- cubic BaMg2F6 in #225: r2SCAN bulk modulus 85 GPa
- rhombohedral NbW8Cr in #160: r2SCAN bulk modulus 297 GPa
- CdSeO3 in Pnma: r2SCAN+rVV10 bulk modulus 90 GPa
- hexagonal osmium monoboride in #194: r2SCAN bulk modulus 356 GPa; vs experimental value: OsB (P-6m2): bulk modulus 431 GPa (powder)
- Cr2GaN MAX phase: r2SCAN bulk modulus 152 GPa
- orthorhombic CsCeCdSe3 in #63: r2SCAN bulk modulus 22 GPa
- orthorhombic SnRuSe in #31: r2SCAN bulk modulus 122 GPa
- cubic Sc2CdAl in #225: r2SCAN bulk modulus 79 GPa
- LiSc(CO3)2 in R-3: r2SCAN bulk modulus 69 GPa
- cubic rubidium cadmium fluoride: r2SCAN bulk modulus 66 GPa; vs experimental value: bulk modulus 61.4 GPa (cubic perovskite, 298 K, adiabatic, from single-crystal elastic constants, ultrasonic pulse)
- NiGa4SiS4 in I-4: r2SCAN bulk modulus 80 GPa
- B27 hafnium monoboride: PBE bulk modulus 195 GPa
- hexagonal Lu3Mg3Ga2B in #189, no spin: r2SCAN bulk modulus 75 GPa
- Ni6Ga2B in Fm-3m: PBE bulk modulus 180 GPa
- trigonal YCuSn in #156: r2SCAN bulk modulus 81 GPa
- tetragonal MgCuBe in #91: r2SCAN bulk modulus 98 GPa
- triclinic Be2ReO5F in #2: r2SCAN+rVV10 bulk modulus 39 GPa
- tetragonal RhPdBi4 in #97: r2SCAN bulk modulus 90 GPa
- tetragonal LiMgNi4Ge2 in #123: r2SCAN bulk modulus 145 GPa
- ScNiAlSi in Cmc21: PBE bulk modulus 123 GPa
- LiIr2Al in Fm-3m: r2SCAN bulk modulus 205 GPa
- tetragonal Rh4CuAl3 in #139: r2SCAN bulk modulus 214 GPa
- trigonal Mg3Si2O5(OH)4 in #157: r2SCAN+rVV10 bulk modulus 79 GPa
- cubic CrGa4 in #229: r2SCAN bulk modulus 101 GPa
- monoclinic Pt2CrO6 in #12: r2SCAN+U bulk modulus 163 GPa
- tetragonal Cr2NiBe2 in #139: r2SCAN bulk modulus 122 GPa
- cubic Laves phase ScCo2, no spin: PBE bulk modulus 163 GPa
- hexagonal LiSrAs in #194, no spin: r2SCAN bulk modulus 43 GPa
- rock salt scandium monosulfide in #225: PBE bulk modulus 100 GPa
- trigonal CsNa3O2 in #164: r2SCAN+rVV10 bulk modulus 27 GPa
- tetragonal YNiBN in #129: PBE bulk modulus 180 GPa
- tetragonal BaCu6As2 in #123: r2SCAN bulk modulus 76 GPa